First-principles data

ZnAuTi (space group P4mm) | r2SCAN+rVV10 | volume 15.8 Å³ per atom
Zr₂Se (space group P6₃/mmc), +0.5% biaxial strain parallel to (11-20) | GFN1-xTB (tight binding) (remark: doubtful: it relaxed to a cell whose proportions differ from the given one's by over 8%) | volume 27.1 Å³ per atom [lab value: unstrained Zr2Se (Pnnm): volume = 19.98 Å³/atom (diffraction)]
Zn₂AuZr (space group F-43m) | DFT-LDA | volume 16.1 Å³ per atom
AuLiF₂ (space group R-3m) | SevenNet-l3i5+D3(BJ) (machine-learned potential) | volume 12.1 Å³ per atom
Nb₃TaN₄O₄ (space group Cm) | DFT (r2SCAN) | volume 13.5 Å³ per atom
HfLaSr₂O₆ (space group C2/m) | OFR2 | volume 15.4 Å³ per atom
AlGa₃La (space group I4mm) | WC | volume 20.5 Å³ per atom
MgRh5 (space group P-62m), +2% biaxial strain in the (0001) plane | DFT-LDA | volume 13.9 Å³ per atom
TiTaC (space group P31m) | DFT (r2SCAN) | volume 13.4 Å³ per atom
Li₂KF₃ (space group I4/mmm) | hybrid DFT (HSE06) | volume 11.7 Å³ per atom
Na₃KRb₂Cs₂S₄ (space group Fmm2) | DFT (r2SCAN) | volume 30.7 Å³ per atom
Ru₂MoHf₃ (space group P4/mmm) | TM | volume 17.1 Å³ per atom
AsTe₂ (space group P-3m1) | rMS-RPBEl | volume 27.4 Å³ per atom
Zn₄ScCa (space group Pmmm) | DFT-LDA | volume 17.4 Å³ per atom
MgSrBa₂S₄ (space group P2/m) | MACE-MPA-0 (machine-learned potential) | volume 28.1 Å³ per atom
K2HgF5 (space group P4/mmm) | PET-MAD-S 1.6 (machine-learned potential) | volume 19.4 Å³ per atom